Computed values

| compound | symmetry | system | method | elastic shear modulus [GPa] | E [GPa] | measured |
|---|---|---|---|---|---|---|
| CeRbSe2 | R-3m, rhombohedral | - | r2SCAN+rVV10 | 22 | 54 | - |
| SnCuTi | P63/mmc, hexagonal | - | r2SCAN | 60 | 155 | - |
| GdMgAg2 | Fm-3m | - | PBE | 11 | 30 | - |
| PbTlRbO2 | C2/m, monoclinic | - | r2SCAN+rVV10 | 16 | 41 | - |
| LiHoC2N4 | Pbcn, orthorhombic | - | r2SCAN+rVV10 | 13 | 37 | - |
| In3Y2La | P-3m1, trigonal | - | PBE | 21 | 55 | - |
| CoMnSmSi2 | I-4m2, tetragonal | - | r2SCAN | 88 | 208 | - |
| Re2MoB | Cmcm, orthorhombic | - | r2SCAN | 185.8 | 476 | - |
| Li2SiTeO6 | P-31c | - | r2SCAN+rVV10 | 60.2 | 154 | - |
| Ti3O2N2H | P-3m1 | - | PBE | 89 | 235 | - |
| YPtGa4 | Cmcm | - | r2SCAN | 44.6 | 117 | - |
| LuSbO4 | C2/c, monoclinic | - | r2SCAN | 86 | 220 | - |
| UTeO6 | R-3, rhombohedral | - | r2SCAN | 59 | 120 | - |
| Bi2Na5K | R-3m, rhombohedral | - | r2SCAN+rVV10 | 13 | 32 | - |
| Cu3Au-type Zn3Mn | - | - | r2SCAN | 60 | 148 | - |
| LaMn2GeSi | I4mm | - | r2SCAN | 61.6 | 148 | - |
| PdBeF6 | P-1, triclinic | - | r2SCAN+rVV10 | 15 | 39 | - |
| SbO2F | Cmc21 | - | r2SCAN+rVV10 | 30.2 | 78.3 | - |
| CoFe3Si4 | R3, rhombohedral | - | r2SCAN | 121.1 | 308 | - |
| layered lithium cobalt oxide | - | - | r2SCAN+rVV10 | 106 | 263 | shear modulus 80 GPa (pulse-echo ultrasound), Young's modulus 198 GPa (pulse-echo ultrasound) |
| CoWGe | Pnma, orthorhombic | - | r2SCAN | 86 | 229 | - |
| Sc2LaN3 | P-3m1, trigonal | - | r2SCAN | 109 | 270 | - |
| LiBeF3 (lithium trifluoroberyllate) | R-3c, rhombohedral | - | r2SCAN | 30.8 | 77 | - |
| Be2PN3 | Cmc21 | - | PBE | 180 | 423 | - |
| IrScGe | Pnma, orthorhombic | - | r2SCAN | 78 | 202 | - |
| layered RhLiO2 | - | - | r2SCAN+rVV10 | 61.1 | 160 | - |
| ZrReTc | R3m | - | r2SCAN | 28 | 80 | - |
| V7S8 | P-3m1, trigonal | NM calculation | PBE | 107 | 257 | - |
| CsMn2Sb2 | P-3m1 | - | r2SCAN | 9 | 26 | - |
| Al3FeO6 | R32, rhombohedral | - | r2SCAN+U | 138 | 349 | - |
| MoNi | P21/m | - | r2SCAN | 89 | 240 | - |
| RhPtSi | Pnma | no spin | r2SCAN | 52 | 146 | - |